Simulation summary

Compound; Space group; Case; Theory; Result; experimental value
Ti₂Ta₂Nb₂C₃; C2/m, #12; -; WC; density of states within about 0.2 eV of the Fermi level 0.542 states/eV per atom; -
Li₃TaS₃Te; R3m, #160; -; GGA-PBEsol; volume 29 Å³ per atom; -
ScAuGa; P6̄m2, #187; -; LDA; computed band gap 0.0 eV; -
MoRu₈; I4/mmm, #139; -; GGA-PBEsol; density of states within about 0.2 eV of the Fermi level 1.069 states/eV per atom; -
CoSi₂; C2/m, #12; -; HSE03; volume 12 Å³ per atom; CoSi2 (Fm-3m): volume 12.87 Å³/atom (diffraction)
CuIn₄AlTe₈; P4̄2m, #111; -; HSE; computed smallest direct gap 1.034 eV; -
Ag₅Al₄; Immm, #71; -; rMS-RPBEl; density of states within about 0.2 eV of the Fermi level 0.348 states/eV per atom; -
RuNi₂AgCu₄; R3̄m, #166; -; GGA-PBEsol; volume 12 Å³ per atom; -
CaNbVO6; P-1; P-1 order with 67% unlike pairs; r²SCAN; volume 13 Å³ per atom; -
BaCu₂As₂; P4/nmm, #129; keeping the BaCu₂Sb₂ lattice; GGA-PBEsol; computed band gap 0.0 eV; -
Rb₂ZrClBr₅; I4mm, #107; -; HSE; formation energy -1.9 eV per atom; -
CsReF₆; R3̄m, #166; -; LDA+U; magnetic moment 0.2 μB per atom; -
Lu₃SbO₃; C2/m, #12; -; HISS; computed smallest direct gap 1.592 eV; -
KGaBr₆; P1, #1; -; r2SCANh; computed band gap 3.2 eV; -
Pb2Bi2S3Po2; P-3m1; -; HISS; computed smallest direct gap 0.768 eV; -
Mn₅ZnGa₄; P4/mmm, #123; -; GGA-PBEsol; "density of states within about 0.2 eV of the Fermi level 0.536 states/eV per atom; spin polarisation near the Fermi level -32.76 %; largest spin moment on one atom 2.566 μB"; -
MnPd8; I4/mmm; -; LDA; magnetic moment 0.6 μB per atom; -
In₄B₂P₅Sb; P3m1, #156; -; r²SCAN; "density 4.714 g/cm³; mean distance to the nearest neighbour 2.313 Å; lattice constant a 3.941 Å; lattice constant c 19.84 Å; mean distance from the In site to its first shell of neighbours 2.537 Å"; -
BaCd₂Pd; Cmcm, #63; -; HSE; computed band gap 0.0 eV; -
InTlCl₆; R3̄, #148; -; LDA; lowest optical phonon at the zone centre (negative if imaginary) 44.04 cm⁻¹; -
Ta8Pt; I4/mmm; -; r2SCAN+D3(BJ)-ATM; volume 17 Å³ per atom; -
W₂Ru₃Ni; Cm, #8; -; r2SCAN+rVV10; formation energy 0.2 eV per atom; -
ZnO; P3m1, #156; under biaxial strain of +3.6% in the (0001) plane, other dimensions fixed; GGA-PBEsol; "onset of strong absorption (10 per μm) 2.329 eV; reflectance at 589 nm 14.46 %; refractive index at 589 nm 2.121; extinction coefficient at 589 nm 0.421; refractive index at 193 nm 1.949; extinction coefficient at 193 nm 0.740"; unstrained ZnO (P63mc): refractive index 2.01 (at 633 nm)
WTeO6; Cmmm; -0.8% biaxial strain in the (100) plane; GGA-PBEsol; electron effective mass 0.40 electron masses; -